First-principles data

Fe2Ge (P-62m, hexagonal) | PET-OMat-S (machine-learned potential) | C44: 51.82 GPa | Poisson's ratio (Voigt–Reuss–Hill average): 0.394 | aggregate compressional wave velocity V_P: 4.407 km/s | transverse sound velocity v_t of the polycrystalline aggregate: 1.841 km/s | Debye characteristic temperature from elastic data: 266.2 K
Ga2Al5Sb7 (R3m, rhombohedral) | PET-OMat-S (machine-learned potential) | C44: 25.13 GPa | Poisson's ratio (Voigt–Reuss–Hill average): 0.254 | empirically estimated Vickers hardness: 4.259 GPa
V2MnRu3 (P4/mmm, tetragonal) | MACE-MPA-0 (machine-learned potential) (remark: not the ground state) | C44: 104.5 GPa | Poisson's ratio (Voigt–Reuss–Hill average): 0.333 | aggregate compressional wave velocity V_P: 5.888 km/s | transverse sound velocity v_t of the polycrystalline aggregate: 2.943 km/s | Debye characteristic temperature from elastic data: 409.7 K
PdPt2Sb2 (R-3m, rhombohedral) | MACE-MPA-0 (machine-learned potential) | C44: 36.97 GPa | Poisson's ratio (Voigt–Reuss–Hill average): 0.432 | aggregate compressional wave velocity V_P: 3.349 km/s | transverse sound velocity v_t of the polycrystalline aggregate: 1.161 km/s | Debye characteristic temperature from elastic data: 144.1 K
Ir3Rh5Co8 (P3m1) | PET-OMat-S (machine-learned potential) | C44: 101.7 GPa | Poisson's ratio (Voigt–Reuss–Hill average): 0.248
Sc2NbZn (P4/mmm, tetragonal) | SevenNet-l3i5 (machine-learned potential) | C44: 31.13 GPa | Poisson's ratio (Voigt–Reuss–Hill average): 0.396 | aggregate compressional wave velocity V_P: 4.460 km/s | transverse sound velocity v_t of the polycrystalline aggregate: 1.851 km/s | Debye characteristic temperature from elastic data: 229.9 K
Fe6Co (R-3m, rhombohedral) | PET-OMat-S (machine-learned potential) | C44: 76.74 GPa | Poisson's ratio (Voigt–Reuss–Hill average): 0.261 | aggregate compressional wave velocity V_P: 5.713 km/s | transverse sound velocity v_t of the polycrystalline aggregate: 3.248 km/s | Debye characteristic temperature from elastic data: 476.4 K
TaAu5 (P4/mmm, tetragonal) | PET-OMAD-S (machine-learned potential) | C44: 48.61 GPa | Poisson's ratio (Voigt–Reuss–Hill average): 0.414 | aggregate compressional wave velocity V_P: 3.327 km/s | transverse sound velocity v_t of the polycrystalline aggregate: 1.277 km/s | Debye characteristic temperature from elastic data: 167.8 K
BaPt2In (R-3m) | SevenNet-0 (machine-learned potential) | C44: 13.24 GPa | Poisson's ratio (Voigt–Reuss–Hill average): 0.351 | aggregate compressional wave velocity V_P: 3.138 km/s | transverse sound velocity v_t of the polycrystalline aggregate: 1.504 km/s | Debye characteristic temperature from elastic data: 169.8 K
TiPdNiAl (F-43m, cubic) | GGA-PBEsol | C44: 78.03 GPa | Poisson's ratio (Voigt–Reuss–Hill average): 0.381 | aggregate compressional wave velocity V_P: 5.700 km/s | transverse sound velocity v_t of the polycrystalline aggregate: 2.500 km/s | Debye characteristic temperature from elastic data: 351.8 K
BaCaGa (P4/nmm, tetragonal) | MACE-MPA-0 (machine-learned potential) | C44: 9.38 GPa | Poisson's ratio (Voigt–Reuss–Hill average): 0.291 | aggregate compressional wave velocity V_P: 3.102 km/s | transverse sound velocity v_t of the polycrystalline aggregate: 1.683 km/s | Debye characteristic temperature from elastic data: 167.8 K
Ir2CoZn (R3m, rhombohedral) | MACE-MPA-0 (machine-learned potential) | C44: 81.41 GPa | Poisson's ratio (Voigt–Reuss–Hill average): 0.316 | aggregate compressional wave velocity V_P: 5.027 km/s | transverse sound velocity v_t of the polycrystalline aggregate: 2.607 km/s | Debye characteristic temperature from elastic data: 363.3 K
AgCu7 (P4/mmm, tetragonal) | EAM (force field) | C44: 71.66 GPa | Poisson's ratio (Voigt–Reuss–Hill average): 0.348 | aggregate compressional wave velocity V_P: 4.740 km/s | transverse sound velocity v_t of the polycrystalline aggregate: 2.287 km/s | Debye characteristic temperature from elastic data: 329.3 K
Zr2Ni2GeSb (I-42d, tetragonal) | SevenNet-l3i5 (machine-learned potential) | C44: 30.68 GPa | Poisson's ratio (Voigt–Reuss–Hill average): 0.372 | aggregate compressional wave velocity V_P: 5.051 km/s | transverse sound velocity v_t of the polycrystalline aggregate: 2.282 km/s | Debye characteristic temperature from elastic data: 289.4 K
Ti4Ru5Sn (P4/mmm) | PET-OMat-S (machine-learned potential) | C44: 88.56 GPa | Poisson's ratio (Voigt–Reuss–Hill average): 0.285 | aggregate compressional wave velocity V_P: 6.106 km/s | transverse sound velocity v_t of the polycrystalline aggregate: 3.350 km/s | Debye characteristic temperature from elastic data: 450.4 K
ZrCuAl (P-62m, hexagonal) | EAM (force field) (remark: doubtful: it relaxed to a cell whose proportions differ from the given one's by over 8%) | C44: 48.20 GPa | Poisson's ratio (Voigt–Reuss–Hill average): 0.373 | aggregate compressional wave velocity V_P: 5.144 km/s | transverse sound velocity v_t of the polycrystalline aggregate: 2.315 km/s | Debye characteristic temperature from elastic data: 305.5 K
TiCu2 (P6/mmm, hexagonal) | PET-OMat-S (machine-learned potential) | C44: 37.56 GPa | Poisson's ratio (Voigt–Reuss–Hill average): 0.306 | aggregate compressional wave velocity V_P: 5.450 km/s | transverse sound velocity v_t of the polycrystalline aggregate: 2.884 km/s | Debye characteristic temperature from elastic data: 405.9 K
FeGaAl (I4mm, tetragonal) | SevenNet-l3i5 (machine-learned potential) | C44: 92.36 GPa | Poisson's ratio (Voigt–Reuss–Hill average): 0.323 | aggregate compressional wave velocity V_P: 5.790 km/s | transverse sound velocity v_t of the polycrystalline aggregate: 2.964 km/s | Debye characteristic temperature from elastic data: 420.2 K
Ca2Zn7In (P-4m2, tetragonal) | PET-MAD-S 1.6 (machine-learned potential) | C44: 27.32 GPa | Poisson's ratio (Voigt–Reuss–Hill average): 0.322
half-Heusler MnPtSn (F-43m) | HSE | C44: 32.35 GPa | maximum local spin moment: 4.444 μB | Poisson's ratio (Voigt–Reuss–Hill average): 0.374 | aggregate compressional wave velocity V_P: 3.813 km/s | transverse sound velocity v_t of the polycrystalline aggregate: 1.708 km/s | Debye characteristic temperature from elastic data: 210.1 K [experiment: ordered moment 3.52 μB (cubic half-Heusler, for Mn, 2 K, powder neutron diffraction)]
MgNb2Rh3 (P4/mmm, tetragonal) | PET-OMAD-S (machine-learned potential) | C44: 81.45 GPa | Poisson's ratio (Voigt–Reuss–Hill average): 0.334 | aggregate compressional wave velocity V_P: 5.159 km/s | transverse sound velocity v_t of the polycrystalline aggregate: 2.575 km/s | Debye characteristic temperature from elastic data: 347.2 K
Ge3C (R-3m, rhombohedral) | MACE-MPA-0 (machine-learned potential) | C44: 13.63 GPa | Poisson's ratio (Voigt–Reuss–Hill average): 0.361 | empirically estimated Vickers hardness: 3.015 GPa | aggregate compressional wave velocity V_P: 4.090 km/s | transverse sound velocity v_t of the polycrystalline aggregate: 1.906 km/s | Debye characteristic temperature from elastic data: 246.7 K
NaMg2AlS4 (I-42m, tetragonal) | GGA-PBEsol | C44: 26.44 GPa | Poisson's ratio (Voigt–Reuss–Hill average): 0.362 | aggregate compressional wave velocity V_P: 5.516 km/s | transverse sound velocity v_t of the polycrystalline aggregate: 2.568 km/s | Debye characteristic temperature from elastic data: 305.2 K
AuRhO2 (P63/mmc, hexagonal) | MACE-MPA-0 (machine-learned potential) | C44: 38.81 GPa | Poisson's ratio (Voigt–Reuss–Hill average): 0.356 | aggregate compressional wave velocity V_P: 4.377 km/s | transverse sound velocity v_t of the polycrystalline aggregate: 2.070 km/s | Debye characteristic temperature from elastic data: 294.2 K